Formula; Symmetry; Case; Theory; Volume [Å³ per atom]; expt.
SrPb2SnTe4; P4/mmm; -; DFT-PBEsol; 33.7; -
CdZn2O3; Immm; -; DFT-PBEsol; 10.8; -
Zr2SSeTe2; Imm2; -; DFT-HSE06; 29.4; -
chalcopyrite magnesium silicon arsenide; -; -; DFT-r2SCAN; 23.4; -
AcGaF6; R-3m; -; DFT-HSE06; 12.9; -
Pd3Hf5; P4/mmm; -; DFT-PBEsol; 18.6; -
Sn2Sc6SiTe3; C2/m; at 1 GPa; HSEsol+SOC; 23.7; -
hexagonal zirconium monoxide; -; -; DFT-r2SCAN; 12.9; ZrO (Fm-3m): volume 12.33 Å³/atom (diffraction)
NiO (nickel oxide); R-3m; -; DFT (LDA); 8.4; NiO (Fm-3m): volume 9.08 Å³/atom (diffraction)
Ba4AsP; P4/mmm; -; DFT-r2SCAN; 39.0; -
PtPN; P2_13; -; DFT-PBEsol; 12.1; -
SbNS2Cl6; Immm; at 1.5 GPa; PBEsol+D3; 22.9; SbNS2Cl6 (Immm) at ambient pressure: volume 26.22 Å³/atom (diffraction)
ZnMg3O4; P-6m2; -; DFT (LDA); 10.7; -
SnPtSeS2; C2/m; -2.25% biaxial strain in the (010) plane; optB88-vdW; 24.6; -
Ga5As4Sb; Cm; -; MACE-MPA-0 (machine-learned potential); 24.8; -
In3Pd2; P-3m1; -; N12; 19.9; -
Mg2CdZnSe4; Cm; +0.8% biaxial strain in the (001) plane; MACE-MPA-0 (machine-learned potential); 27.3; -
AuAgRh2Hf8; I4/mmm; -; DFT-PBEsol; 19.1; -
CoNiTa4; I422; +1.5% uniaxial strain along [001]; DFT (LDA); 14.9; -
Y2ScInO; P4/mmm; -; optB88-vdW; 20.3; -
In3GaAsPSb2; Cm; -1.5% biaxial strain in the (001) plane; PET-OMAD-S (machine-learned potential); 28.5; -
AlGaIr2; P4/mmm; -; DFT-PBEsol; 13.6; -
ZnSe (zinc selenide); R3m; +2% biaxial strain in the (0001) plane; DFT-r2SCAN; 23.4; unstrained ZnSe (F-43m): volume 22.76 Å³/atom (diffraction)
alpha-CF4; C2/c; at 2 GPa; r2SCAN+D4; 10.8; CF4 (C2/c) at ambient pressure: volume 13.28 Å³/atom (diffraction)
Ga3AlN2As2; P3m1; -; DFT-HSE06; 16.7; -
Hg2SeTe; R3m; +3% biaxial strain in the (11-20) plane; PET-OMat-S (machine-learned potential); 35.1; -
IrPdHf2; Fm-3m; -; DFT-PBEsol; 17.4; -
Pd2NiIr3Sc6; Cmmm; -; TM; 16.8; -
BaSr3Ni4Si4; I4mm; +0.75% biaxial strain in the (100) plane; HSEsol; 23.9; -
ZnMgS2; P-4m2; +1% biaxial strain in the (001) plane; PET-OMat-S (machine-learned potential); 21.8; -
Ru2Ge; Immm; -; OFR2; 14.3; -
Mo2ZrSiC4; P3m1; +1% biaxial strain in the (10-10) plane; DFT-HSE06; 12.8; -